Simulation summary

PBEsol gives ZnKCsSiTe4 in No. 23 (remark: doubtful) a one-third of the trace of the high-frequency dielectric tensor of 6.992 and a n∞ (orientational average) of 2.644.
LDA predicts that AuIr3 in No. 65 has a density of states within about 0.2 eV of the Fermi energy of 1.410 states/eV per atom and a mean carrier speed at the Fermi energy of 3.536 10⁵ m/s.
DSH predicts that Rb2CdZrO4 in I-4 has a calculated band gap Eg of 6.01 eV.
r2SCAN predicts that W2YSi2C in No. 123 has a volume of 15.6 Å³/atom.
LDA predicts that InCu in No. 194 (-1.5% uniaxial strain parallel to [1-100]) (remark: doubtful: the k-mesh, or the interpolation on it, may be too coarse; without LO-TO splitting) has a top zone-centre optical mode of 261 cm-1.
EAM (force field) gives NiPtCo2Cu2 in No. 123 (biaxially strained by +0.5% in the (001) plane) (remark: without LO-TO splitting) a top zone-centre optical mode of 285 cm-1.
r2SCAN gives Si2Ge3C in No. 44 (biaxially strained by +0.5% in the (001) plane) (remark: without LO-TO splitting) a top zone-centre optical mode of 647 cm-1.
HSE06 gives Pt2CuIn in Fm-3m a formation enthalpy of -0.46 eV per atom.
r2SCAN gives Pd4InGa3Sn4 in P-43m a density of states within about 0.4 eV of the Fermi energy of 0.352 states/eV per atom, an ω_max(Γ) of the simulation cell of 188.6 cm-1 and an alloy formation enthalpy from the F-43m parent compounds PdInSn and PdGaSn of 7.199 meV/atom.
PET-OMat-S+D3(BJ) (machine-learned potential) predicts that Al6As5Sb in No. 156 has an elastic stiffness constant C44 of 32.42 GPa, a ν_VRH of 0.270, a calculated Vickers hardness (empirical relation) of 5.570 GPa, a longitudinal wave speed cL in a polycrystal of 5.526 km s⁻¹, a speed of sound (shear waves, polycrystal) of 3.102 km s⁻¹ and a θD from the mean sound velocity of 357.5 K.
WC predicts that Al3ZnZr2 in No. 194 has a density of states within about 0.4 eV of the Fermi energy of 0.568 states/eV per atom.
HSE06 predicts that GaAl2YN4 in No. 6 (remark: without LO-TO splitting) has a top zone-centre optical mode of 762 cm-1.
vdW-DF2 gives PtTiTe4 in No. 164 a formation enthalpy of -0.48 eV per atom.
optB86b-vdW predicts that SbO2At in No. 63 (remark: doubtful) has a density of states within about 0.2 eV of the Fermi energy of 0.365 states/eV per atom.
HSE06 gives AlAgMgTe3 in No. 8 a formation enthalpy of -0.66 eV per atom.
TM gives B2 GaRh in No. 221 a formation enthalpy of -0.78 eV per atom. Experimentally, GaRh (Pm-3m) has a formation enthalpy of -0.759 eV per atom (give or take 0.024, by direct synthesis calorimetry).
LDA gives Ca3BrCl5 in No. 38 an electron effective mass m* of 0.99 m_0.
PBEsol gives Sc2Rh3Ge in R-3m a density of states within about 0.2 eV of the Fermi energy of 0.633 states/eV per atom, a G_Hill of 69.90 GPa, a Hill-averaged Young's modulus of 184.9 GPa, an elastic stiffness constant C11 of 290.5 GPa, an elastic stiffness constant C12 of 92.60 GPa and an elastic stiffness constant C13 of 122.5 GPa.
r2SCAN+D4 gives InAlSi2O7 in No. 5 an electron effective mass m* of 0.46 m_0.
HSE06 gives GaIn4N5 in No. 166 an electron effective mass m* of 0.12 m_0.
PET-MAD-S 1.6+D3(BJ) (machine-learned potential) gives LiNbO2 in P63/mmc (+1% uniaxial strain along [11-20]) a volume of 9.4 Å³/atom. In the lab, unstrained LiNbO2 (P63/mmc) shows a volume of 9.66 Å³/atom (diffraction).
r2SCAN gives VTa2TiC2 in No. 6 a ρ(300 K) of 20.7 μΩ-cm.
optB88-vdW gives NbPS in No. 71 (remark: without LO-TO splitting) a top zone-centre optical mode of 401 cm-1.
r2SCAN predicts that RhKF6 in No. 148 (P = 5 GPa) has a wavenumber of the lowest-lying optical phonon at the Brillouin zone centre (negative if imaginary) of -385.4 cm-1.
r2SCAN+D3(BJ) predicts that WSSe in No. 164 (biaxially strained by -2.4% in the (0001) plane) has an ε⊥ (normal to the (0001) plane) of 0.977 %.
r2SCAN gives AlLu2ScO6 in No. 12 a formation enthalpy of -3.64 eV per atom.
PET-OMAD-S (machine-learned potential) predicts that In3BN2P2 in No. 115 (biaxially strained by -1.5% in the (001) plane) (remark: without LO-TO splitting) has a top zone-centre optical mode of 647 cm-1.
TM predicts that B2 PdAl in Pm-3m (+2.25% shear strain between [110] and [001]) has a calculated band gap Eg of 0.00 eV.
LDA gives RhZrAs in No. 216 a formation enthalpy of -1.06 eV per atom.
HSE06 gives Al2SbAs in No. 123 a K0 of 77 GPa.
HSE06 gives hexagonal barium dibromide in No. 189 (+3% uniaxial strain parallel to [1-100]) a calculated band gap Eg of 4.92 eV.
r2SCAN+rVV10 predicts that PbNa2GeTe4 in No. 121 has a harmonic average of the effective mass of holes over crystal directions of 0.419 m_0.